DFT results

monoclinic Mo₄SeTe₇ (space group No. 6) | PBE+D3(BJ) | shortest Se–neighbor distance in the first coordination shell: 2.517 Å | d_max from Se to its first coordination shell: 2.523 Å
hexagonal CdZn₂S₃ (space group No. 186) | PET-OMat-S (machine-learned potential) | compression modulus: 61 GPa
tetragonal La₂FeScO₆ (space group No. 123), fixed La₂FeAlO₆ cell | PBEsol | D(E) averaged from about 0.2 eV below to about 0.2 eV above EF: 0.276 states/eV per atom | spin polarization near the Fermi level: -75.82 % | max. atomic spin moment ms: 1.777 μB
orthorhombic CoCu (space group No. 65) | PBEsol | length of lattice vector a: 2.601 Å | unit cell dimension b: 4.033 Å | lattice parameter c: 4.173 Å | crystallographic density Dx: 9.294 g/cm³ | average nearest-neighbor distance: 2.399 Å | shortest Cu–neighbor distance in the first coordination shell: 2.399 Å
marcasite FeS₂, -0.8% uniaxial deformation along [001] | LDA | computed energy gap: 0.81 eV
hexagonal ScFe₆Ge₆ (space group No. 191) | PBE | max. atomic spin moment ms: 1.850 μB [measured: ordered moment 1.52 μB (for Fe, 2 K, powder neutron diffraction)]
BaPt2Te3 (space group P41212) | SevenNet-l3i5 (machine-learned potential) | mean atomic volume: 32.8 A^3/atom
SnGeO4 (space group Cmmm), at 5 GPa | PBE (remark: without LO-TO splitting) | highest phonon wavenumber at q = 0 (without LO–TO splitting): 788 1/cm
Sc4InN5 (space group I4/mmm) | PBEsol (remark: doubtful: the gap is so narrow that the bands may be crossed or inverted) | computed smallest valence-to-conduction band gap at the same k-point: 0.111 eV
monoclinic VTi₃Si₂Ge₂ (space group No. 6) | PET-OMAD-S (machine-learned potential) | GH: 82.03 GPa | polycrystalline Young's modulus (Hill): 207.0 GPa | Poisson's ratio νH in the Hill approximation: 0.262 | longitudinal acoustic velocity (polycrystalline average): 6.723 km s⁻¹ | polycrystalline shear wave velocity: 3.819 km s⁻¹ | Debye temperature ΘD from the average sound velocity: 517.0 K
scheelite-type AgTcO4 (space group I41/a), +3% uniaxial strain along [001], other dimensions held | PBE (remark: doubtful) | hole conductivity effective mass (directional harmonic mean): 2.426 m_0
rhombohedral Ti₂Ni₂AlSb (space group No. 160), -1.6% (0001) biaxial strain | PBEsol | mean atomic volume: 15.6 A^3/atom
tetragonal WSi2 (space group I4/mmm), -2.4% biaxial strain in the (001) plane, other dimensions held | MACE-MPA-0 (machine-learned potential) | energy relative to the unstrained structure: 38.18 meV per atom | mean in-plane stress σ∥ (positive = tensile): -19.74 GPa
orthorhombic AlTaO₄ (space group No. 36), +0.75% (001) biaxial strain | r2SCAN | energy relative to the unstrained structure: 1.336 meV per atom | mean in-plane stress σ∥ (positive = tensile): 2.419 GPa
monoclinic Sc₂InN₃ (space group No. 12), +0.8% (001) biaxial strain | PBE | computed smallest valence-to-conduction band gap at the same k-point: 1.293 eV
rhombohedral ScAl₃O₆ (space group No. 148) | PBEsol | static relative permittivity: 12.3
W3Mo5N8 (space group P3m1) | PET-OMat-S (machine-learned potential) | mean atomic volume: 10.2 A^3/atom
rhombohedral BaBeTe₂ (space group No. 166) | MACE-MPA-0 (machine-learned potential) (remark: doubtful: the cell is unstable against strain in DFT) | elastic stiffness constant C11: 33.65 GPa | elastic stiffness constant C12: 49.41 GPa | elastic stiffness constant C13: 30.07 GPa | elastic stiffness constant C33: 96.55 GPa | elastic stiffness constant C44: 11.16 GPa
In2Ga2SSe3 (space group P3m1), -1% biaxial strain in the (0001) plane | r2SCAN+rVV10 | computed smallest valence-to-conduction band gap at the same k-point: 1.147 eV
orthorhombic Ti₂Nb₂CoRu₃ (space group No. 69), -1.5% (100) biaxial strain | PBEsol (remark: doubtful) | D(E) averaged from about 0.2 eV below to about 0.2 eV above EF: 1.117 states/eV per atom | energy relative to the unstrained structure: 4.506 meV per atom | mean in-plane stress σ∥ (positive = tensile): -2.827 GPa
L10 IrMn, +2.4% (110) biaxial strain | SevenNet-l3i5 (machine-learned potential) | mean atomic volume: 13.2 A^3/atom [measured: unstrained IrMn (P4/mmm): volume 13.53 Å³/atom (diffraction)]
wurtzite AlN (space group P63mc), -1% biaxial strain in the (10-10) plane | PBE | static relative permittivity: 8.6 [measured: unstrained AlN (wurtzite, P63mc): static permittivity 8.5 (300 K)]
Hg3SSe2 (space group P-3m1) | r2SCAN+D4 | computed energy gap: 0.00 eV
SnSTe, isolated sheet | r2SCAN | average nearest-neighbor distance: 2.732 Å | distance between the outermost atomic planes: 3.221 Å | length of lattice vector a: 3.897 Å | ⟨d⟩ from the Sn site to its 3 NNs: 2.651 Å